Calculated properties

- AlAsNi₅ (space group P4/mmm): DFT-r2SCAN average DOS within approximately ±0.2 eV of the Fermi level 0.190 states/eV per atom
- La₂OSn₂Y₂ (space group I4/mmm): HISS average DOS within approximately ±0.2 eV of the Fermi level 0.839 states/eV per atom
- AlAs₅Ga₂Tl₂ (space group R3m): mTASK average DOS within approximately ±0.2 eV of the Fermi level 0.019 states/eV per atom
- CuGeY₂ (space group Amm2): r²SCAN+rVV10 average DOS within approximately ±0.2 eV of the Fermi level 0.639 states/eV per atom, average Fermi velocity 2.646 10⁵ m/s
- Ti2TaC3 (space group Immm): r²SCAN+SOC average DOS within approximately ±0.2 eV of the Fermi level 0.253 states/eV per atom
- RhCu2Al (space group P4mm): DFT-PBEsol average DOS within approximately ±0.2 eV of the Fermi level 0.384 states/eV per atom, average Fermi velocity 4.860 10⁵ m/s, G_Hill 59.36 GPa, Young's modulus (Voigt–Reuss–Hill average) 160.3 GPa, directionally averaged bare plasma frequency 5.007 eV, ħω_p,ab 5.529 eV
- AgWZn₂ (space group P4/mmm): DFT-r2SCAN average DOS within approximately ±0.2 eV of the Fermi level 0.292 states/eV per atom, directionally averaged bare plasma frequency 5.878 eV, ħω_p,ab 6.175 eV, Drude ħω_p (c-axis component) 5.235 eV, (ρλ)_avg over directions 12.42 10⁻¹⁶ Ω m², ab-plane ρ × λ 11.62 10⁻¹⁶ Ω m²
- CuPdS₄V₂ (space group P3̄m1): r²SCAN+SOC average DOS within approximately ±0.2 eV of the Fermi level 0.398 states/eV per atom
- MgScZnSn (space group F-43m): r²SCAN+rVV10 average DOS within approximately ±0.2 eV of the Fermi level 0.659 states/eV per atom, average Fermi velocity 5.712 10⁵ m/s
- BaP₂RhRu (space group I4̄m2): DFT-PBEsol average DOS within approximately ±0.2 eV of the Fermi level 0.389 states/eV per atom, G_Hill 56.60 GPa, Young's modulus (Voigt–Reuss–Hill average) 143.1 GPa, elastic stiffness coefficient c11 226.1 GPa, elastic stiffness coefficient c12 91.04 GPa, elastic stiffness coefficient c13 53.14 GPa
- Al₂CuIrW₂ (space group F222): DFT-PBEsol average DOS within approximately ±0.2 eV of the Fermi level 0.390 states/eV per atom, G_Hill 69.82 GPa, Young's modulus (Voigt–Reuss–Hill average) 189.8 GPa, directionally averaged bare plasma frequency 3.787 eV, (ρλ)_avg over directions 16.70 10⁻¹⁶ Ω m², Voigt-Reuss-Hill Poisson ratio ν_VRH 0.359
- CaHfIr (space group P4/nmm): DFT-r2SCAN average DOS within approximately ±0.2 eV of the Fermi level 1.021 states/eV per atom, directionally averaged bare plasma frequency 3.098 eV, ħω_p,ab 3.508 eV, Drude ħω_p (c-axis component) 2.043 eV, (ρλ)_avg over directions 16.90 10⁻¹⁶ Ω m², ab-plane ρ × λ 13.18 10⁻¹⁶ Ω m²
- HgPtTi (space group P4/nmm), +2.4% [100]/[001] shear strain: DFT-HSE06 average DOS within approximately ±0.2 eV of the Fermi level 0.490 states/eV per atom, strain energy Es 1.178 meV per atom, shear stress τ 0.864 GPa
- AlAs₂Ga₃N₂ (space group Cmm2): DFT-PBEsol average DOS within approximately ±0.2 eV of the Fermi level 0.164 states/eV per atom
- Nb₂PdSi₂ (space group Immm), [100] axis strained uniaxially by +1.5%: DFT-r2SCAN average DOS within approximately ±0.2 eV of the Fermi level 0.298 states/eV per atom, strain energy Es 2.412 meV per atom, uniaxial stress σ (positive in tension) 3.443 GPa
- MnNiO₂ (space group Cmmm), pressure: 12 GPa: DFT-r2SCAN average DOS within approximately ±0.2 eV of the Fermi level 0.440 states/eV per atom, degree of spin polarisation around EF 26.86 %, largest local spin magnetic moment μ_spin 4.248 Bohr magnetons
- TaP (space group R3m): AM05 average DOS within approximately ±0.2 eV of the Fermi level 0.466 states/eV per atom, average Fermi velocity 3.849 10⁵ m/s
- WPd3In2 (space group P4/mmm): LAK average DOS within approximately ±0.2 eV of the Fermi level 0.512 states/eV per atom
- Au₂Mn (space group I4/mmm): BLYP average DOS within approximately ±0.2 eV of the Fermi level 0.377 states/eV per atom, degree of spin polarisation around EF -18.06 %, largest local spin magnetic moment μ_spin 3.923 Bohr magnetons; vs experiment: ordered moment 3.6 μB (powder, for Mn, 0 K, neutron diffraction)
- LaOsSi₃ (space group I4mm), (001) plane strained biaxially by -1%: WC average DOS within approximately ±0.2 eV of the Fermi level 0.371 states/eV per atom
- HfNb₄ (space group R3̄m), lattice parameters set to TiNb₄ values: r²SCAN+SOC average DOS within approximately ±0.2 eV of the Fermi level 1.282 states/eV per atom
- nickel trialuminide (space group C2/m), [100] axis strained uniaxially by +1%: r²SCAN+rVV10 average DOS within approximately ±0.2 eV of the Fermi level 0.450 states/eV per atom, average Fermi velocity 6.859 10⁵ m/s
- HfAgPtZn (space group I-4m2), on the lattice of HfRhPtZn: DFT-HSE06 average DOS within approximately ±0.2 eV of the Fermi level 0.369 states/eV per atom, average Fermi velocity 5.477 10⁵ m/s
- PtSr₄ (space group P2/m), lattice parameters set to Ba₄Pt values: PBEsol+SOC average DOS within approximately ±0.2 eV of the Fermi level 0.734 states/eV per atom